At the r2SCAN meta-GGA level, Mg2Pb2SnS5 (R3m) (-1.2% uniaxial strain along [0001]) shows a volume of 22.5 Å³/atom. According to HSE06 hybrid DFT, tetragonal Cs2RbTlCl4 (No. 139) ([001] axis strained uniaxially by -1%) (remark: without LO-TO splitting) has a top optical phonon of 137 cm-1. At the DFT (PBEsol) level, orthorhombic HfSiC2 (No. 31) shows an elastic Debye temperature of 612.5 K. According to PET-OMAD-S (machine-learned potential), cubic Mg4SnSiO8 (No. 216) has a volume of 10.4 Å³/atom. At the DFT (PBEsol) level, tetragonal Sc6Co3RuNi2 (No. 107) shows a bulk modulus of 129 GPa. At the BLYP+D3(BJ) level, tetragonal Ba2MgS2I2 (No. 139) shows an energy of formation of -2.43 eV/atom. At the WC level, cubic NaLi3ZrSe4 (No. 215) shows a lowest optical phonon at the zone centre (negative if imaginary) of 55.50 cm⁻¹. According to DFT-LDA, CdSbO2F (P21/m) (+1% biaxial strain in the (100) plane, other dimensions held) has an energy relative to the unstrained cell of 1.940 meV/atom and a mean in-plane stress, positive in tension of 2.010 GPa. At the r2SCAN meta-GGA level, tetragonal YScV2O8 (No. 82) shows a volume of 11.1 Å³/atom. At the r2SCAN meta-GGA level, orthorhombic WRuAg2 (No. 38) shows an energy of formation of 0.62 eV/atom. At the r2SCAN meta-GGA level, triclinic Pd8Au2AlIn (No. 2) shows a mean distance from Al to its 12 nearest neighbours of 2.768 Å. According to r2SCAN+rVV10, trigonal Pb2In2STe4 (No. 164) (remark: doubtful: the gap is so narrow that the bands may be crossed or inverted) has a calculated smallest direct gap of 0.646 eV. According to DFT-LDA, Fe6AlGaSi4 (I4/mmm) (remark: doubtful: it includes the strain energy of another functional's geometry) has an energy of formation of -0.59 eV/atom. According to DFT (PBEsol), tetragonal Ti3Ni (No. 123) has a volume of 14.7 Å³/atom. At the PET-OMAD-S (machine-learned potential) level, monoclinic SrWO4 (No. 13) (remark: without LO-TO splitting) shows a top optical phonon of 881 cm-1. In the lab, SrWO4 (I41/a) shows a highest zone-centre phonon of 921 cm⁻¹ (room-temperature Raman scattering). According to r2SCAN+rVV10, Nb2MoZn (P4/mmm) (remark: doubtful) has a mean Fermi velocity of 4.131 10⁵ m/s. At the PET-OMAD-S (machine-learned potential) level, trigonal InGaAlN3 (No. 156) (remark: without LO-TO splitting) shows a top optical phonon of 733 cm-1. At the DFT-LDA level, rhombohedral GaAl6P6As (No. 160) shows a volume of 20.3 Å³/atom. According to r2SCAN meta-GGA, tetragonal Sr2H2BrI (No. 99) has a volume of 24.3 Å³/atom. At the DFT (PBEsol) level, orthorhombic Nb2MoSi6 (No. 21) shows an elastic Debye temperature of 691.7 K. At the PET-MAD-S 1.6 (machine-learned potential) level, orthorhombic Ca2MgZnGa4Al2 (No. 21) shows a shear modulus (Hill average) of 36.82 GPa, a Young's modulus (Hill average) of 91.20 GPa, a highest zone-centre vibration of the computed cell of 315.6 cm⁻¹, an energy of mixing from CaMgGa2Al and CaZnGa2Al in the I-4m2 structure of 4.881 meV/atom, a Poisson's ratio (Hill average) of 0.238 and a longitudinal speed of sound in a polycrystal of 5.073 km/s. According to DFT (PBEsol), hexagonal TiSiC2 (No. 186) has a hole mass (harmonic mean over directions) of 0.693 m_e, a shear modulus (Hill average) of 76.40 GPa, a Young's modulus (Hill average) of 201.7 GPa, an elastic constant C11 of 344.6 GPa and an elastic constant C12 of 125.0 GPa. According to r2SCAN+D4, Ga2BNP2 (Cm) (remark: doubtful: it includes the strain energy of another functional's geometry) has an energy of formation of -0.42 eV/atom. According to LAK, Hf3TiC4 (Pmmm) has a density of states within about 0.2 eV of the Fermi level of 0.113 states/eV per atom.